{"compound": "Rh2S3", "space_group": "Pbcn", "expt.": "formation enthalpy -262.47 kJ/mol (298 K)", "method": "rev-vdW-DF2", "heat of formation [eV/atom]": -0.57}
{"compound": "A15 Zr3Au", "space_group": "Pm-3n, cubic", "method": "DFT-PBE", "heat of formation [eV/atom]": -0.36}
{"compound": "tetragonal TlInTe2", "space_group": "I4/mcm", "method": "rev-vdW-DF2", "heat of formation [eV/atom]": -0.35}
{"compound": "NaCl-type strontium sulfide", "expt.": "formation enthalpy -469 kJ/mol (293 K)", "method": "DFT (r2SCAN)", "heat of formation [eV/atom]": -2.48}
{"compound": "cubic lanthana", "space_group": "Ia-3, cubic", "expt.": "La2O3 (A-type hexagonal, P-3m1): formation enthalpy -1793.7 kJ/mol", "method": "DFT (r2SCAN)", "heat of formation [eV/atom]": -3.65}
{"compound": "Cs3As (cesium arsenide)", "space_group": "P63cm, hexagonal", "method": "RPBE", "heat of formation [eV/atom]": -0.19}
{"compound": "Lu5Si3", "space_group": "P63/mcm, hexagonal", "method": "hybrid DFT (HSE06)", "heat of formation [eV/atom]": -0.75}
{"compound": "CoTiO3", "space_group": "R-3", "expt.": "formation enthalpy -1207 kJ/mol (298 K)", "method": "HSEsol", "heat of formation [eV/atom]": -2.59}
{"compound": "hexagonal cerium sesquioxide", "expt.": "formation enthalpy -1820 kJ/mol, or -3.773 eV/atom (La2O3 type, 298 K)", "method": "RPBE", "heat of formation [eV/atom]": -3.13}
{"compound": "Rb2Zn3(SeO3)4", "space_group": "P21/c, monoclinic", "method": "optB88-vdW", "heat of formation [eV/atom]": -1.34}
{"compound": "L12 trinickel silicide", "expt.": "formation enthalpy -149 kJ/mol (298 K)", "method": "revTPSS", "heat of formation [eV/atom]": -0.54}
{"compound": "KB3O5 (potassium triborate)", "space_group": "P21/c, monoclinic", "expt.": "K2B6O10 (phase not stated): formation enthalpy -1107.4 kcal/mol, or -2.6679 eV/atom (polycrystal, 298 K, solution calorimetry)", "method": "optB86b-vdW", "heat of formation [eV/atom]": -2.53}
{"compound": "LaOs2", "space_group": "P63/mmc", "method": "optB86b-vdW", "heat of formation [eV/atom]": -0.07}
{"compound": "Co2Si (dicobalt silicide)", "space_group": "Pnma, orthorhombic", "expt.": "formation enthalpy -27.6 kcal/mol (298 K, listed as formation energy)", "method": "r2SCAN0", "heat of formation [eV/atom]": -0.19}
{"compound": "defect chalcopyrite zinc indium telluride", "method": "PBE+D3", "heat of formation [eV/atom]": -0.31}
{"compound": "alpha-tellurium dioxide", "space_group": "P41212, tetragonal", "expt.": "formation enthalpy -322.7 kJ/mol, or -1.115 eV per atom", "method": "r2SCAN, corrected for spin-orbit coupling", "heat of formation [eV/atom]": -1.04}